When RbAu (Pm-3m) is measured, the volume is 34.41 Å³/atom (293 K, diffraction).
Task: estimate the DFT-PBE result for RbAu (rubidium auride) (Cmcm, #63).
Answer: volume 37.9 Å^3/atom

Q: What does DFT-r2SCAN give for Zr2Zn3Al3 (Im-3m)?
A: The net magnetic moment μ is 0.00 μB per atom.

Task: estimate the r2SCAN+D4 result for Bi$_{2}$O$_{2}$S (bismuth oxysulfide) (Pnnm, #58).
Answer: computed band-gap energy 1.21 eV

Q: What does DFT-r2SCAN give for La$_{2}$Y$_{4}$NiAl$_{2}$ (Immm, #71)?
A: The computed band-gap energy is 0.00 eV.

Measurements on LaRhO3 (Pnma) find a density of 7.866 g/cm³ (perovskite, from unit-cell volume).
Task: estimate the DFT-PBE result for perovskite lanthanum rhodate.
Answer: mass density 7.53 g/cm3, energy relative to competing phases -29 meV atom⁻¹ and atomisation energy per atom 5.98 eV atom⁻¹

Task: estimate the r2SCAN+U result for orthorhombic perovskite CaCoO3 (Pnma).
Answer: volume 10.7 Å^3/atom

Q: What does DFT-r2SCAN give for HfPt5 (F-43m)?
A: The net magnetic moment μ is 0.00 μB per atom.

Task: estimate the DFT-r2SCAN result for Th$_{3}$HfO$_{8}$ (I-42m, #121).
Answer: net magnetic moment μ 0.00 μB per atom

Q: What does r2SCAN+rVV10 give for Eu$_{3}$(PO$_{4}$)$_{2}$ (europium(II) phosphate) (P-3, #147) (remark: the magnetic order is undecided)?
A: The largest atom-resolved magnetic moment is 6.74 μB, the magnetization is 1.15 T and the energy by which FM order is favored over the best competing order is 0.0 meV per magnetic atom.

Q: What does DFT-PBEsol give for Th$_{3}$B$_{2}$C$_{3}$ (P2/m, #10)?
A: The volume is 15.4 Å^3/atom.

Task: estimate the DFT-r2SCAN result for LiIrGe (P4/nmm, #129).
Answer: mass density 8.95 g/cm3, energy relative to competing phases -35 meV atom⁻¹ and electronic density of states at the Fermi level N(E$_{F}$) 0.23 per eV per atom

Task: estimate the r2SCAN+U result for LiMgFeF6 (P-421m).
Answer: E$_{form}$ -3.14 eV atom⁻¹

Task: estimate the DFT-r2SCAN result for InGaTe$_{2}$ (P-6m2, #187).
Answer: volume 34.6 Å^3/atom

Task: estimate the r2SCAN+rVV10 result for Bi$_{2}$ReO$_{6}$F (Cc, #9).
Answer: net magnetic moment μ 0.00 μB per atom

Q: What does diffusion Monte Carlo on cohesion (with LDA's fixed nodes) give for ClOF$_{3}$ (chlorine trifluoride oxide) (Cm, #8)?
A: The cohesive energy E$_{coh}$ from diffusion quantum Monte Carlo is 1.56 eV atom⁻¹.

Task: estimate the DFT-PBE result for Li$_{3}$VS$_{4}$ (P-43m, #215).
Answer: volume 26.6 Å^3/atom

Task: estimate the vdW-DF3-opt2 result for HoTe$_{3}$ (holmium tritelluride) (Cmcm, #63).
Answer: E$_{form}$ -0.93 eV atom⁻¹

Task: estimate the r2SCAN+U result for FeP2O7 (C2).
Answer: net magnetic moment μ 0.00 μB per atom

Q: What does r2SCAN+rVV10 give for YCuOSe (R-3m, #166)?
A: The net magnetic moment μ is 0.00 μB per atom.

Measurements on HfSiO4 (I41/amd) find a density of 6.97 g/cm³ (hafnon (zircon type)).
Q: What does DFT-PBE give for hafnon (hafnium silicate)?
A: The mass density is 6.77 g/cm3 and the atomisation energy per atom is 7.05 eV atom⁻¹.

Task: estimate the DFT-PBE result for LaMg$_{2}$Pd (Cmcm, #63).
Answer: incompressibility 54 GPa

Task: estimate the DFT-r2SCAN result for Na$_{4}$NiO$_{4}$ (P4$_{2}$/nmc, #137).
Answer: largest atom-resolved magnetic moment 1.17 μB, magnetization 0.00 T and energy by which FM order is favored over the best competing order -4 meV per magnetic atom

Task: estimate the DFT-r2SCAN result for double perovskite Ba$_{2}$CaMoO$_{6}$.
Answer: mass density 5.70 g/cm3, energy relative to competing phases -46 meV atom⁻¹ and atomisation energy per atom 5.83 eV atom⁻¹

Task: estimate the r2SCAN+U+rVV10 result for MnTcI$_{6}$ (P-31m, #162).
Answer: computed band-gap energy 0.81 eV